First-principles data

hybrid DFT (HSE06) run on Si2O3F2 (P2_13, cubic) finished: computed VBM–CBM gap = 8.27 eV
DFT (r2SCAN) run on VIrGe (Pnma), no spin finished: calculated density = 12.11 g/cm3, cohesion energy = 5.57 eV per atom, Fermi-level density of states = 0.44 per eV per atom
DFT (r2SCAN) run on RbHSeO3 (P-1, triclinic) finished: magnetic moment per atom = 0.00 μB per atom
r2SCAN+rVV10 run on Bi2IBr (C2/m) finished: electron effective mass = 0.20 m_0
r2SCAN+rVV10, for the best-conducting or the mean polarisation run on BaMg4Cd4 (I4/mmm, tetragonal) finished: lowest plasmon energy (best-conducting or mean polarization) = 8.79 eV
phonons alone in PBEsol, at 300 K, with spin-orbit coupling run on ScWTcOs (F-43m, cubic) finished: ρ_ph(300 K) with SOC = 9.89 micro-ohm cm, electron mean free path at 300 K including spin-orbit coupling = 39.6 nm
DFT (r2SCAN) run on BaNi2Si (P6_3/mmc, hexagonal) finished: magnetic moment per atom = 0.00 μB per atom
DFT (r2SCAN) run on Pd2AgH2 (P3m1, trigonal) finished: lowest optical phonon frequency at Γ = 53 cm^-1, highest Γ-point phonon frequency without LO–TO splitting = 1066 cm^-1
DFT (r2SCAN) run on BaCa2Au5 (Cmmm, orthorhombic) finished: average volume per atom = 25.2 Å³/atom
DFT-PBE run on La2RuAl3 (R-3m, rhombohedral) finished: calculated density = 6.06 g/cm3, decomposition energy ΔE_d (compound minus competing phases) = 53 meV atom⁻¹, cohesion energy = 4.71 eV per atom, Fermi-level density of states = 0.75 per eV per atom
DFT (r2SCAN) run on BaPr2Zn4S8 (P2/m, monoclinic) (remark: 4f moments left out) finished: magnetic moment per atom = 0.00 μB per atom
r2SCAN+rVV10 run on InTe (Fm-3m, cubic) finished: minimum plasma energy over polarizations = 6.80 eV, solar absorptivity of a planar surface = 38 %, Q_LSP (−ε′/ε″) at 1064 nm = 7.09, reflectance (1064 nm) = 94 %, visible light transmittance of a film 10 nm thick = 29 %, polarised reflectance contrast ΔR at 1064 nm = 0 points
hybrid DFT (HSE06) run on Ga2GeS (I-42d, tetragonal) finished: computed E_g (direct) = 1.57 eV
PBEsol with the coupling to phonons run on MgIn3 (Pm-3m, cubic) finished: Sommerfeld coefficient = 5.07 mJ/(mol K²)
r2SCAN+rVV10 run on Sr2ZnAs2 (Pmmn, orthorhombic) finished: formation energy from the elements = -1.15 eV per atom
r2SCAN+rVV10 run on NaB3O5 (I-42d, tetragonal) finished: average volume per atom = 13.2 Å³/atom; vs observed: NaB3O5 (P21/c): volume = 11.12 Å³/atom (diffraction)
r2SCAN+rVV10 run on KNaBiSbSe4 (C2, monoclinic) finished: magnetic moment per atom = 0.00 μB per atom
DFT (r2SCAN) run on alpha-LaS2 (P21/c) finished: electron effective mass = 0.45 m_0
DFT (r2SCAN) run on NaNb2Te4 (P3m1, trigonal) finished: minimum plasma energy over polarizations = 0.78 eV, solar absorptivity of a planar surface = 65 %, Q_LSP (−ε′/ε″) at 633 nm = 0.00, reflectance (633 nm) = 38 %, visible light transmittance of a film 10 nm thick = 35 %
r2SCAN+rVV10 run on Bi2O2S (Pnnm, orthorhombic) (remark: without LO-TO splitting) finished: highest-frequency Γ mode without LO–TO splitting = 545 cm^-1
DFT (r2SCAN) run on BaMo2N4 (P6_322, hexagonal) finished: decomposition energy ΔE_d (compound minus competing phases) = 63 meV atom⁻¹, Fermi-level density of states = 0.28 per eV per atom
r2SCAN, of the electrons alone, at long wavelengths run on Na2Li4Br3Cl3 (Cm) finished: n = 1.553, birefringence Δn = 0.014
G0W0@r2SCAN run on ordered SrHf0.5Zr0.5O3 (P2_1/c, monoclinic) finished: smallest vertical quasi-particle gap at the G₀W₀ level with an r²SCAN reference = 6.17 eV
DFT (r2SCAN) run on AgP8I (Pm, monoclinic) finished: larger of the average electron and hole effective masses = 0.37 m_0